When a neutral Pb vacancy (site 4 of 5) in Pb5CdS3Se3 [Pmm2] (24-atom cell, from the pure elements) is calculated with r2SCAN, the energy of formation is 2.5 eV.
We ran r2SCAN on a calcium-for-tin substitution in Ti₃Sn [Pm3̄m, no. 221] (site fraction 1/8) and found that its a-axis lattice constant is 4.173 angstrom, its average distance from the dopant site to its 12 nearest neighbors is 3.030 angstrom and its volume change per atom is 1.346 %.
When a neutral indium-site vacancy (next to 1 Ag, 6 In and 5 Ni) in Ni₅AgIn₉ [P31m, no. 157] (vs. pure elements, 30 atoms/cell) is calculated with SOGGA (remark: doubtful: it includes the strain energy of another functional's geometry), the energy of formation is 2.0 eV.
We ran r2SCAN on a (1 1 0)-oriented surface of Zr₈N₂O₃ [C2/m, no. 12] (slab thickness = 11.0 Å) and found that its average nearest-neighbour interatomic distance is 2.217 angstrom, its distance between the top and bottom atomic planes of the slab is 9.308 angstrom and its shortest interatomic distance d_min is 2.171 angstrom.
We ran PBEsol on a potassium-for-strontium substitution in SrAg₂S₂ [Fddd, no. 70] (site fraction 1/6) and found that its substitution energy is 2.9 eV.
We ran r2SCAN+rVV10 on a manganese-for-platinum substitution (site 3 of 3) in Pt₅Pd₂Zn [Pbam, no. 55] (dopant: Mn, 5%) (remark: doubtful) and found that its total spin moment per cell is 5.718 μB.
When the (100) surface of Ta2CoSi2 [C2/m] (8.4 Å film) is calculated with HSE06, the electronic density of states near the Fermi level (within about 0.2 eV) is 0.342 states/eV per atom.
We ran v2-sregTM on a (0 0 1)-oriented surface of AuAsTe [C2/m, no. 12] (slab thickness = 11.8 Å) and found that its workfunction is 4.8 eV.
When IrAu₂Zn₅ [C2/m, no. 12] is calculated with r2SCAN+SOC, the electronic density of states near the Fermi level (within about 0.4 eV) is 0.280 states/eV per atom.
When La₃PSe₂ [Immm, no. 71] is calculated with r2SCAN, the electronic density of states near the Fermi level (within about 0.2 eV) is 0.448 states/eV per atom.
We ran HSE06 on a neutral niobium-site vacancy in Nb₂Cr [I4/mmm, no. 139] (27-site supercell) and found that its electronic density of states near the Fermi level (within about 0.4 eV) is 0.800 states/eV per atom.
We ran optPBE-vdW on In₄AlP₄As [I4̄m2, no. 119] (remark: doubtful: it includes the strain energy of another functional's geometry) and found that its E_form is -0.3 eV/atom.
We ran HISS on a neutral Ni vacancy in PdNi2Si2 [P4/mbm] (30-atom cell) and found that its electronic density of states near the Fermi level (within about 0.4 eV) is 0.114 states/eV per atom.
When a tellurium-for-iodine substitution in SrHOI [P6₃mc, no. 186] (site fraction 1/8) is calculated with mBEEF (remark: doubtful: it includes the strain energy of another functional's geometry), the substitution energy is 2.3 eV.
We ran LDA on PtPdSe4 [C2/m] and found that its calculated band gap is 0.0 eV.
When a (101̄0)-oriented surface of ZrAgAl [P6̄2m, no. 189] (slab thickness = 17.6 Å) is calculated with r2SCAN, the workfunction is 3.7 eV.
We ran HSE03 on Ti₄Pd [I4/mmm, no. 139] and found that its electronic density of states near the Fermi level (within about 0.4 eV) is 1.011 states/eV per atom.
Experimentally, UAsS (P4/nmm) has a saturation moment per atom of 0.39 μB (4.2 K, spontaneous moment from easy-axis magnetisation). When UAsS [P4/nmm, no. 129] is calculated with rVV10, the net magnetization is 0.8 μB/atom.
We ran DD-r2SCANH on RuAsSe [P21] and found that its calculated widest DOS gap near the Fermi level EF is 1.371 eV and its calculated occupied-unoccupied gap is 1.371 eV.
When Ag₂FeCuAs₂O₈ [P4̄, no. 81] is calculated with PET-OMat-S (machine-learned potential) (remark: doubtful: it relaxed to a cell whose proportions differ from the given one's by over 8%), the bulk elastic modulus is 50 GPa.
We ran PET-OMat-S (machine-learned potential) on a hafnium-for-tantalum substitution (site 1 of 4) in Ta₈Nb₂C₅ [P1̄, no. 2] (site fraction 1/16) and found that its substitution energy is 0.0 eV.
When a (1 0 0)-oriented surface of KNa₄I₅ [I4/mmm, no. 139] (slab thickness = 9.3 Å) is calculated with PBEsol, the CBM depth below vacuum is 2.3 eV.
When a tin-for-selenium substitution in zincblende ZnSe (site fraction 1/16) is calculated with sX-LDA, the calculated occupied-unoccupied gap is 0.000 eV, the total spin moment per cell is 2 μB and the largest on-site spin moment is 0.650 μB.
When an indium-for-yttrium substitution in AlB2-type YB₂ [P6/mmm, no. 191] (site fraction 1/8) is calculated with PBEsol, the electronic density of states near the Fermi level (within about 0.4 eV) is 0.310 states/eV per atom.